Calculated properties

Within DFT-HSE06, AgGa3As2S2 (P-4m2, #115) (lattice parameters set to AgGa3As2Se2 values) (remark: without LO-TO splitting) is found to have a top zone-centre optical mode of 317 cm^-1. Within MACE-MPA-0 (machine-learned potential), Ni3SnN (Pm-3m) (-3% biaxial strain in the (111) plane) (remark: without LO-TO splitting) is found to have a top zone-centre optical mode of 444 cm^-1. Mg6GaSn (P4/mmm, #123) was studied in SevenNet-l3i5 (machine-learned potential) (remark: without LO-TO splitting), where its top zone-centre optical mode equals 221 cm^-1. LiIn5 (P4/mmm, #123) was studied in DFT-HSE06 (remark: doubtful: it relaxed to a cell whose proportions differ from the given one's by over 8%; without LO-TO splitting), where its top zone-centre optical mode equals 276 cm^-1. Within vdW-DF3-opt1, PbHg3SeTe3 (R3m, #160) (remark: without LO-TO splitting) is found to have a top zone-centre optical mode of 147 cm^-1. Within MACE-MPA-0 (machine-learned potential), Sc2Ti4O11 (C2/m) (remark: without LO-TO splitting) is found to have a top zone-centre optical mode of 932 cm^-1. AgCuCdGeS4 (I-4) was studied in DFT-r2SCAN (remark: without LO-TO splitting), where its top zone-centre optical mode equals 366 cm^-1. PbSn4Se5 (R-3m, #166) was studied in DFT-PBEsol (remark: without LO-TO splitting), where its top zone-centre optical mode equals 158 cm^-1. Within PET-OMAD-S+D3(BJ) (machine-learned potential), KYSSe (R3m, #160) (remark: without LO-TO splitting) is found to have a top zone-centre optical mode of 265 cm^-1. zinc-blende HgSe (F-43m) was studied in DFT (LDA) (remark: without LO-TO splitting), where its top zone-centre optical mode equals 137 cm^-1. Experiment gives it a highest zone-centre phonon of 132 cm⁻¹ (far-infrared reflectivity). AuAsTe4 (C2/m, #12) (at a pressure of 4.5 GPa) was studied in DFT-r2SCAN (remark: without LO-TO splitting), where its top zone-centre optical mode equals 167 cm^-1. Within DFT-r2SCAN, MgCd4O5 (I-4) (remark: without LO-TO splitting) is found to have a top zone-centre optical mode of 518 cm^-1. Within DFT (LDA), Pb2SnGeAs4 (I-4) (remark: without LO-TO splitting) is found to have a top zone-centre optical mode of 254 cm^-1. Li2Ga (Cmcm) (-1% uniaxial strain along [010]) was studied in DFT-r2SCAN (remark: without LO-TO splitting), where its top zone-centre optical mode equals 425 cm^-1. Ti6GaSi (Pm-3, #200) was studied in PET-OMat-S (machine-learned potential) (remark: without LO-TO splitting), where its top zone-centre optical mode equals 315 cm^-1. ordered Ir2Ge0.5Si0.5 (P4/mmm, #123) was studied in DFT-r2SCAN (remark: without LO-TO splitting), where its top zone-centre optical mode equals 377 cm^-1. BaCaAg2Te2F2 (P4mm) (on the lattice of BaSrAg2Te2F2) was studied in DFT-PBEsol (remark: without LO-TO splitting), where its top zone-centre optical mode equals 239 cm^-1. Mg2AgAlSe4 (I-42m, #121) (biaxially strained by +0.8% in the (001) plane) was studied in DFT-r2SCAN (remark: without LO-TO splitting), where its top zone-centre optical mode equals 352 cm^-1. Within optB88-vdW, AuCu2Zn (P4/mmm, #123) (remark: without LO-TO splitting) is found to have a top zone-centre optical mode of 219 cm^-1. SnSTe (F-43m) was studied in DFT-PBEsol (remark: without LO-TO splitting), where its top zone-centre optical mode equals 290 cm^-1. Hf4TaW3Si4 (I-42m) (-2.25% biaxial strain in the (001) plane, other dimensions held) was studied in MACE-MPA-0 (machine-learned potential) (remark: without LO-TO splitting), where its top zone-centre optical mode equals 375 cm^-1. MgSnP2 (I-42d, #122) was studied in PET-OMAD-S (machine-learned potential) (remark: without LO-TO splitting), where its top zone-centre optical mode equals 357 cm^-1. Hg5S3SeTe (R3m) was studied in PET-OMat-S (machine-learned potential) (remark: without LO-TO splitting), where its top zone-centre optical mode equals 253 cm^-1. Within DFT-PBEsol, BaSrCdP2 (Cmc2_1, #36) (remark: without LO-TO splitting) is found to have a top zone-centre optical mode of 259 cm^-1. Mn2CoGa (F-43m, #216) was studied in DFT-r2SCAN (remark: doubtful: the run may have ended in a false, metastable or unconverged electronic or spin state; without LO-TO splitting), where its top zone-centre optical mode equals 284 cm^-1. BaPdHgGa (R3m) was studied in DFT-PBEsol (remark: without LO-TO splitting), where its top zone-centre optical mode equals 172 cm^-1. Within DFT-PBEsol, MgCd2WN4 (I-42m, #121) (remark: without LO-TO splitting) is found to have a top zone-centre optical mode of 877 cm^-1. Within DFT-PBEsol, Ba2PdAuP2 (P-6m2, #187) (remark: without LO-TO splitting) is found to have a top zone-centre optical mode of 263 cm^-1. Cs2TiTeO6 (Fm-3m, #225) was studied in DFT-PBEsol (remark: without LO-TO splitting), where its top zone-centre optical mode equals 625 cm^-1. rock-salt indium(III) arsenide (uniaxial strain ∥ [110]: -4.5%, transverse dimensions constant) was studied in DFT-HSE06 (remark: without LO-TO splitting), where its top zone-centre optical mode equals 149 cm^-1. As measured, unstrained InAs (F-43m) has a highest zone-centre phonon of 221.8 cm⁻¹ (polycrystal, 295 K, micro-Raman). Within DFT-r2SCAN, ZrCu2Ga (Fm-3m, #225) (uniaxial strain ∥ [111]: -2.25%, transverse dimensions constant) (remark: without LO-TO splitting) is found to have a top zone-centre optical mode of 227 cm^-1. Within DFT-r2SCAN, Sb4AlNAs4 (I-4, #82) (uniaxial strain ∥ [110]: +1%, transverse dimensions constant) (remark: without LO-TO splitting) is found to have a top zone-centre optical mode of 390 cm^-1.